DFT results

Crystal & Symmetry & Theory & Calculated band-gap energy [eV] & experimental value \\
\hline
YbZnSn intermetallic & P6_3mc & HSE06 hybrid DFT & 0.00 & band gap = 0 eV (metallic, no gap) \\
barium lanthanum manganese oxide BaLa3Mn4O12 & Im-3m & r2SCAN+U & 0.00 & - \\
K3TeF & Pm-3m & HSE06 hybrid DFT & 3.48 & - \\
InAsF6 & R-3 & HSE06 hybrid DFT & 4.78 & - \\
YPt2Au intermetallic & P4/mmm & r2SCAN meta-GGA & 0.00 & - \\
barium strontium antimonide Ba2Sr2Sb3 & C2/m & r2SCAN+rVV10 & 0.90 & - \\
Co5Ga6 & Immm & r2SCAN meta-GGA & 0.00 & - \\
SO2F2 & P4_12_12 & HSE06 hybrid DFT & 8.34 & - \\
sodium americium sulfide NaAmS2 & R-3m & HSE06 hybrid DFT & 1.35 & - \\
calcium palladium platinum arsenide Ca2PdPt3As4 & P-4m2 & HSE06 hybrid DFT & 0.00 & - \\
calcium chromium boride CaCr2B6 & Immm & r2SCAN meta-GGA & 0.00 & - \\
FeRh5 intermetallic & C2/m & r2SCAN meta-GGA & 0.00 & - \\
rubidium sodium indium iodide RbNaIn2I8 & P-3 & r2SCAN+rVV10 & 2.87 & - \\
C10H8F2O2 & P1 & r2SCAN+rVV10 & 3.74 & - \\
rubidium cobalt plutonium sulfide RbCoPuS3 & Cmcm & HSE06 hybrid DFT & 0.12 & - \\
SrCl2O6 & Fdd2 & HSE06 hybrid DFT & 7.10 & - \\
ZrTa2Pd9 intermetallic & I4/mmm & r2SCAN meta-GGA & 0.00 & - \\
protactinium iron platinum silicide Pa2FePt3Si4 & P-4m2 & r2SCAN meta-GGA & 0.00 & - \\
ReCs2ClF6 & C2/m & HSE06 hybrid DFT & 1.68 & - \\
potassium sodium iridium bromide KNa2IrBr6 & R3 & HSE06 hybrid DFT & 3.36 & - \\
copper indium selenide CuIn5Se8 & F-43m & HSE06 hybrid DFT & 0.32 & CuIn5Se8 (phase not stated): optical gap = 1.32 eV (ordered vacancy compound) \\
BeCdSn2As4 & I-42m & GW (G0W0@r2SCAN) & 0.67 & - \\
chromium ruthenium arsenide CrRuAs & Pnma & HSE06 hybrid DFT & 0.17 & - \\
calcium hafnium sulfide Ca2HfS4 & Pbam & r2SCAN meta-GGA & 1.79 & - \\